GFN1-xTB (tight binding) predicts that InGaAl4P2As4 (Cm, no. 8) (biaxially strained by +3% in the (100) plane) has a V/N of 23.2 Å3/atom.
PBEsol gives Cu2HfSTe2 (C2/m, no. 12) a V/N of 22.2 Å3/atom.
r2SCAN+D4+SOC predicts that Ba3SrZnAu (Pmm2) has a V/N of 41.2 Å3/atom.
PBEsol+SOC gives CaCd5 (P6/mmm, no. 191) a V/N of 23.3 Å3/atom.
r2SCAN+D3(BJ)-ATM predicts that In4Se3S (R3m, no. 160) (+1% uniaxial deformation along [11-20]) has a V/N of 29.0 Å3/atom.
PBEsol gives AuCoO2 (R-3m) a V/N of 10.8 Å3/atom.
Measurements on unstrained ZnO (P63mc) find a volume of 11.90 Å³/atom (293 K, diffraction). Tersoff (force field) gives ZnO (F-43m) (+0.8% biaxial strain in the (110) plane) a V/N of 11.9 Å3/atom.
HSE06 predicts that NaLiTeO4 (I-4, no. 82) (+0.8% uniaxial deformation along [110]) has a V/N of 16.6 Å3/atom.